DFT results

## Lu2W2C3 (C2/m)
SevenNet-l3i5 (machine-learned potential) results
ΔHf: -0.40 eV/atom

## HfAgSi₂ (P4/nmm, no. 129)
HSE06 hybrid DFT results
ΔHf: -0.28 eV/atom

## AuGeBi (P3m1)
RPA@r2SCAN results
remark: doubtful: it includes the strain energy of another functional's geometry
ΔHf: 0.18 eV/atom

## PtSc₂SnO₆ (R3, no. 146)
r2SCAN meta-GGA results
ΔHf: -2.26 eV/atom

## Ga₅Al₃N₄P₄ (R3m, no. 160)
DFT (PBEsol) results
ΔHf: -0.40 eV/atom

## Nb₈Te₃ (R3̄m, no. 166)
r2SCAN+rVV10 results
ΔHf: 0.17 eV/atom

## ZrTi₂Ta₆ (C2/m, no. 12)
HSE06 hybrid DFT results
ΔHf: 0.11 eV/atom

## In₃Ga₃N₅As (P3m1, no. 156)
SevenNet-0 (machine-learned potential) results
ΔHf: -0.03 eV/atom

## Sc2Sb (P4/nmm)
DFT (PBEsol) results
ΔHf: -0.83 eV/atom

## Ti₃Cu₄ (I4/mmm, no. 139)
MACE-MPA-0 (machine-learned potential) results
ΔHf: -0.13 eV/atom
experiment: formation enthalpy -0.1 eV/atom (calorimetry)

## SrNiPdGaSi (Pma2)
DFT (PBEsol) results
ΔHf: -0.64 eV/atom

## PtAgIr₆ (P4/mmm, no. 123)
r2SCAN meta-GGA results
ΔHf: 0.30 eV/atom

## Cu₂PbS₃ (Cc, no. 9)
PET-OMAD-S (machine-learned potential) results
ΔHf: -0.26 eV/atom

## MgMn₃Hg₂Te₆ (C2, no. 5)
HSE06 hybrid DFT results
ΔHf: -0.62 eV/atom

## La₃PdNi₂ (P4/mmm, no. 123)
r2SCAN meta-GGA results
ΔHf: -0.38 eV/atom

## Sc5RuAg4 (P4/mmm)
DFT (PBEsol) results
ΔHf: -0.38 eV/atom

## C₂₀H₈Cl₂Mn₂O₈S₂ (P1̄, no. 2)
r2SCAN+rVV10 results
ΔHf: -0.39 eV/atom

## Zn₆Te₅S (I222, no. 23)
MACE-MPA-0 (machine-learned potential) results
ΔHf: -0.37 eV/atom

## ZnCoC₄N₄Se₄ (I4̄, no. 82)
r2SCAN meta-GGA results
remark: doubtful: it includes the strain energy of another functional's geometry
ΔHf: 0.13 eV/atom

## Ga₂Al₂NP₃ (P3m1, no. 156)
AM05 results
remark: doubtful: it includes the strain energy of another functional's geometry
ΔHf: -0.42 eV/atom

## Hf₅W₂ (R3̄m, no. 166)
HSE06 hybrid DFT results
ΔHf: 0.22 eV/atom

## Nb₃VPt₈ (Immm, no. 71)
LAK results
remark: doubtful: it includes the strain energy of another functional's geometry
ΔHf: -0.67 eV/atom

## TaCu₂ (Immm, no. 71)
RPA@PBEsol results
remark: doubtful: it includes the strain energy of another functional's geometry
ΔHf: 0.14 eV/atom

## InGaSb₂ (R3̄m, no. 166)
LAK results
ΔHf: 0.07 eV/atom

## Ag₂AuCu₅ (Amm2, no. 38)
r2SCAN+D3(BJ) results
ΔHf: 0.06 eV/atom

## PdSe₂ (P6₃/mmc, no. 194)
optPBE-vdW results
ΔHf: -0.02 eV/atom

## Cu₅Co₃Ni₆ (Cm, no. 8)
PET-OMat-S (machine-learned potential) results
ΔHf: 0.06 eV/atom

## ZrTe5 (Cmcm)
BEEF-vdW results
ΔHf: -0.48 eV/atom

## L12 Cu₃Ag (Pm3̄m, no. 221)
BLYP results
ΔHf: 0.08 eV/atom

## ZrB12 (Fm-3m)
r2SCAN+D3(BJ) results
ΔHf: -0.24 eV/atom

## Mg₂Zn₅S₇ (R3m, no. 160)
HSE06 hybrid DFT results
ΔHf: -1.14 eV/atom

## PtNi₃Ge₂ (P6̄m2, no. 187)
LAK results
remark: doubtful: it includes the strain energy of another functional's geometry
ΔHf: -0.12 eV/atom